{"formula": "PbF4 (lead(IV) fluoride)", "sg": "I41/amd, No. 141", "xc": "r²SCAN", "volume [Å³ per atom]": 13, "measured": "PbF4 (I4/mmm): volume 14.48 Å³/atom (diffraction)"}
{"formula": "BaMgAu2", "sg": "R-3m", "xc": "r²SCAN", "resistivity from phonons at 300 K (in the basal plane) [μΩ cm]": 13.66, "resistivity from phonons at 300 K (along c) [μΩ cm]": 32.87, "electron-phonon coupling constant λ": 0.343, "electrons' mean free path at 300 K [nm]": 9.781}
{"formula": "La2AsSe", "sg": "P4/mmm, No. 123", "xc": "r²SCAN", "density of states within about 0.2 eV of the Fermi level [states/eV per atom]": 0.392, "mean Fermi velocity [10⁵ m/s]": 6.643}
{"formula": "Sn3ZrSe8", "sg": "P-3m1", "xc": "DD-r²SCANH", "calculated smallest direct gap [eV]": 1.711}
{"formula": "AlGa2P2As", "sg": "I-4m2, No. 119", "case": "-2.25% isotropic strain within the (001) plane", "xc": "GFN1-xTB (tight binding)", "volume [Å³ per atom]": 22}
{"formula": "ZnMg5O6", "sg": "P4/mmm, No. 123", "case": "under 1.5 GPa pressure", "xc": "r²SCAN", "change in volume [%]": -0.842}
{"formula": "Rb3CsSb2F10", "sg": "Amm2, No. 38", "xc": "r²SCAN", "highest zone-centre vibration of the computed cell [cm⁻¹]": 545.9, "energy of mixing from Rb2SbF5 and Cs2SbF5 in the Cmcm structure [meV/atom]": 6.254}
{"formula": "PtNiGeSi", "sg": "Pmm2", "case": "at 7.5 GPa", "xc": "r²SCAN", "longest distance from Pt to its first shell of neighbours [Å]": 2.814, "change in volume [%]": -4.320}
{"formula": "BiCdInCl6", "sg": "P312, No. 149", "xc": "r²SCAN", "calculated band gap [eV]": 3.3}
{"formula": "MgNi2Ga", "sg": "P63/mmc", "xc": "r²SCAN", "density of states within about 0.2 eV of the Fermi level [states/eV per atom]": 0.518}
{"formula": "ZnAu2", "sg": "C2/m, No. 12", "xc": "PBEsol+D3(BJ)", "density of states within about 0.4 eV of the Fermi level [states/eV per atom]": 0.270}
{"formula": "ZnSrF5", "sg": "C2/c, No. 15", "xc": "PET-MAD-S 1.6 (machine-learned potential)", "shear modulus (Hill average) [GPa]": 19.05, "Young's modulus (Hill average) [GPa]": 51.61, "Poisson's ratio (Hill average)": 0.354, "longitudinal speed of sound in a polycrystal [km/s]": 4.754, "transverse speed of sound in a polycrystal [km/s]": 2.257, "elastic Debye temperature [K]": 301.7}
{"formula": "Nb4CN3", "sg": "P2/m, No. 10", "xc": "r²SCAN", "density of states within about 0.2 eV of the Fermi level [states/eV per atom]": 0.327}
{"formula": "La2SrO2F4", "sg": "I4/mmm, No. 139", "xc": "DD-RSH-CAM", "calculated smallest direct gap [eV]": 6.287}
{"formula": "L12 PdCu3", "sg": "Pm-3m", "xc": "BEEF-vdW", "density of states within about 0.2 eV of the Fermi level [states/eV per atom]": 0.337, "Drude plasma energy (mean over directions) [eV]": 7.069, "resistivity times mean free path, ρλ (mean over directions) [10⁻¹⁶ Ω m²]": 8.082}
{"formula": "AuCu3Li4", "sg": "P4/mmm", "xc": "PBEsol", "bulk modulus [GPa]": 66}
{"formula": "CuVTa2", "sg": "P42/mmc, No. 131", "xc": "PBEsol", "density of states within about 0.4 eV of the Fermi level [states/eV per atom]": 1.190, "spin polarisation near the Fermi level [%]": 4.92, "highest zone-centre vibration of the computed cell [cm⁻¹]": 258.5, "largest spin moment on one atom [μB]": 0.410}
{"formula": "ScLa4", "sg": "R-3m, No. 166", "case": "under 0.5 GPa pressure", "xc": "r²SCAN", "calculated band gap [eV]": 0.0}
{"formula": "NiPtCu8", "sg": "P4/m", "case": "+0.8% biaxial strain in the (001) plane", "xc": "r²SCAN", "energy relative to the unstrained cell [meV/atom]": 0.676, "mean in-plane stress, positive in tension [GPa]": 1.074}
{"formula": "Ti3ZrF8", "sg": "R3m, No. 160", "xc": "HSE06+D3", "density [g/cm³]": 4.411, "mean distance to the nearest neighbour [Å]": 2.099, "lattice constant a [Å]": 5.774, "lattice constant c [Å]": 15.13, "mean distance from Ti to its 6 nearest neighbours [Å]": 2.096, "mean distance from Zr to its 6 nearest neighbours [Å]": 2.164}
{"formula": "SnAu4Cu", "sg": "C2/m, No. 12", "xc": "PBEsol", "remark": "doubtful: the cells may differ in a second way, such as a distortion that only some of them made, so their differences needn't come from the stated change", "highest zone-centre vibration of the computed cell [cm⁻¹]": 170.9}
{"formula": "Na2H2Cl3F", "sg": "Pm, No. 6", "xc": "r²SCAN+D3(BJ)-ATM", "remark": "doubtful", "hole mass (harmonic mean over directions) [m_e]": 2.391}
{"formula": "HgSnSe", "sg": "Cmme", "case": "+2% biaxial strain in the (001) plane", "xc": "LDA", "remark": "doubtful", "energy relative to the unstrained cell [meV/atom]": 8.105}
{"formula": "MgLi2Br2Cl2", "sg": "Cmmm, No. 65", "xc": "r²SCAN", "mean electronic relative permittivity": 2.967, "long-wavelength refractive index (mean over directions)": 1.722}